Calculated properties

Calculations on a neutral missing Cd atom in defect chalcopyrite CdGa2Te4 (supercell of 35 atoms) with r²SCAN (remark: doubtful) yield a total magnetization of the cell of 0.250 μB and a largest single-site spin moment (m_max) of 0.025 μB. With LDA, we obtain for Cd on the Ag site (site 1 of 2) in Ag3 Cu3 Sn2 (space group No. 25) (with 8.33% cadmium and -0.75% equibiaxial strain parallel to (100) in the ordered crystal's frame) a DOS within ~0.4 eV of EF of 0.262 states/eV per atom. With PBE, we obtain for Br3 Cl3 Cs2 Zn2 (space group No. 187) a calculated density of 3.880 g/cm^3, an average nearest-neighbor distance of 2.805 angstrom, a lattice constant a of 7.608 angstrom, a unit cell dimension c of 6.341 angstrom and a mean nearest-neighbour (NN) distance of zinc for a coordination number of 6 of 2.573 angstrom. Calculations on Pt1 Rh1 (space group No. 123) with MACE-MPA-0 (machine-learned potential) yield a ΔHf of -0.02 eV per atom. With LDA, we obtain for a neutral S-on-Se antisite in Ge1 S2 Se2 Si1 (space group No. 5) (supercell size: 30 atoms, reference: pure elements) a formation enthalpy of -0.42 eV. With optB88-vdW, we obtain for B2 FeCo (space group No. 221) a Voigt–Reuss–Hill shear modulus of 80.17 GPa, a Young's modulus E in the Hill approximation of 208.9 GPa, a largest single-site spin moment (m_max) of 2.794 μB, a polycrystalline Poisson's ratio ν (Hill average) of 0.303, a polycrystalline longitudinal elastic wave velocity vl of 5.852 km s⁻¹ and a speed of sound (shear waves, polycrystal) of 3.112 km s⁻¹. Measurements on FeCo (Pm-3m) find an ordered moment of 3 μB (B2, for Fe, ordered alloy, approximate value, polarised neutron diffraction). With r²SCAN, we obtain for a 2D sheet of H1 Na1 O1 a calculated largest Eg near the Fermi energy of 4.226 eV and a calculated energy of the lowest unoccupied state relative to the highest occupied state of 4.226 eV. With TPSS, we obtain for a neutral missing Al atom (next to 8 Al and 5 Ni) in Al5 Ni2 (space group No. 12) (in the nickel-rich limit, using a cell of 28 atoms) (remark: doubtful: it includes the strain energy of another functional's geometry) a formation enthalpy of 0.57 eV. Calculations on Al5 As3 Ga1 P2 Sb1 (space group No. 8) with GFN1-xTB (tight binding) yield a highest Γ-point phonon frequency of the simulation cell of 406.5 cm-1 and an alloy formation enthalpy from the Cm parent compounds Ga6P2As3Sb and Al6P2As3Sb of -20.64 meV/atom. Calculations on the (110) surface of Hf1 Si1 Te4 (space group No. 36) (thickness t = 3.8 Å) with PBE yield a specific surface energy of 0.30 J/m^2. Calculations on Cd substituting for Ga (next to 1 Ga and 3 Se) in In2Ga2SSe3 (space group P3m1) (12.5% Cd) with HSE06 (remark: doubtful: the moment doesn't fit the electron count, so bands are partly filled on this k-mesh) yield a calculated largest Eg near the Fermi energy of 0.952 eV, a calculated energy of the lowest unoccupied state relative to the highest occupied state of 0.000 eV, a total magnetization of the cell of 0.500 μB and a largest single-site spin moment (m_max) of 0.081 μB. With r2SCAN+D3(BJ), we obtain for a 2D sheet of S3 Sb2 (space group No. 166) (3-layer) a conduction band minimum below the vacuum level of 5.07 eV. With PBE+rVV10L, we obtain for the (11-20) surface of LiNiSSe (space group P3m1) (3.5 Å film) a WF of 5.36 eV. With PBE, we obtain for Bi1 Br6 Cs2 In1 (space group No. 225) a cell volume per atom of 42.9 A^3/atom. With PBE, we obtain for Hf1 O8 Sn1 Ti2 (space group No. 156) a ΔHf of -2.62 eV per atom. With PBEsol, we obtain for a neutral missing N atom (site 1 of 6) in Al2 Ga3 In1 N6 (space group No. 156) (supercell of 36 atoms) (remark: doubtful) a total magnetization of the cell of 0.006 μB and a largest single-site spin moment (m_max) of 0.001 μB. With LDA, we obtain for a neutral missing Ta atom in C3 Ge1 Ta4 (space group No. 215) (supercell size: 64 atoms, reference: pure elements) a formation enthalpy of 3.93 eV. Calculations on beta-Ga2O3 (space group C2/m) with HSE06@PBE yield a calculated minimum direct band gap of 4.058 eV. In the lab, Ga2O3 (C2/m) shows a smallest direct gap of 4.9 eV (β, ARPES). Calculations on the (100) surface of WGeSi (space group Ibam) (12.0 Å film) with r²SCAN yield a WF of 4.54 eV. With MACE-MPA-0 (machine-learned potential), we obtain for the (010) surface of TiO2 (space group Pnma) (5.6 Å film) (remark: doubtful) a specific surface energy of 0.24 J/m^2. As measured, TiO2 (rutile, P42/mnm) has a mean surface energy of 2.2 J/m² (anhydrous surface). Calculations on a thin film exposing the (110) face of Co1 Ga1 (thickness ≈ 12 Å, Hf substituted for the outermost Ga) with PBE yield a net spin moment of 0.01 μ_B/atom. Calculations on the (010) surface of Ir1 O4 Ti1 (space group No. 65) (thickness t = 6.5 Å) with PBEsol yield a specific surface energy of 0.94 J/m^2. Calculations on the (100) surface of Fe1 Ni3 (space group No. 59) (thickness t = 8.0 Å) with PBE yield a calculated VBM–CBM gap of 0.00 eV. Calculations on the (11-20) surface of Al1 As3 Ga1 In1 (space group No. 156) (thickness t = 6.2 Å) with PBEsol yield a conduction band minimum below the vacuum level of 4.70 eV. With PBE, we obtain for the (001) surface of GdFeO3-type SrRuO3 (thickness t = 8.4 Å) a calculated VBM–CBM gap of 0.00 eV. Experiment gives bulk SrRuO3 (Pnma) a band gap of 0 eV (a metal, no gap). With PET-OMAD-S (machine-learned potential), we obtain for Ag1 Au1 Cu2 Sn2 (space group No. 107) a Voigt–Reuss–Hill shear modulus of 20.44 GPa, a Young's modulus E in the Hill approximation of 57.26 GPa, a C11 of 126.7 GPa, a C12 of 73.43 GPa, a C13 of 76.43 GPa and a C33 of 165.0 GPa. Calculations on the (10-11) surface of Ni1 Pd1 (space group No. 166) (thickness t = 7.0 Å) with PBE yield a specific surface energy of 1.54 J/m^2. Calculations on Ga on the Si site (site 2 of 2) in ordered Si0.75Ge0.25O2 (space group No. 65) (on 1 of 6 sublattice sites) with r²SCAN yield a calculated largest Eg near the Fermi energy of 4.606 eV and a calculated energy of the lowest unoccupied state relative to the highest occupied state of 0.000 eV. Calculations on F1 Li1 (space group No. 139) (at a (001) biaxial strain of +0.5%) with PBE yield a lattice constant a of 2.885 angstrom and a unit cell dimension c of 4.051 angstrom. Calculations on Mg on the Sc site in Al1 Ga1 In1 O6 Sc1 (space group No. 146) (on 1 of 4 sublattice sites) with r²SCAN (remark: doubtful) yield a ΔE_sub of 4.92 eV. Calculations on a thin film exposing the (001) face of Pb1 Te1 (thickness ≈ 10 Å, Sn substituted for the outermost Pb) with PBEsol yield a conduction band minimum below the vacuum level of 4.00 eV. Calculations on Bi on the Se site (site 1 of 2) in ε-InSe (dopant: Bi, 6.25%) with PBE+D3(BJ) (remark: doubtful) yield a total magnetization of the cell of 0.303 μB and a largest single-site spin moment (m_max) of 0.018 μB.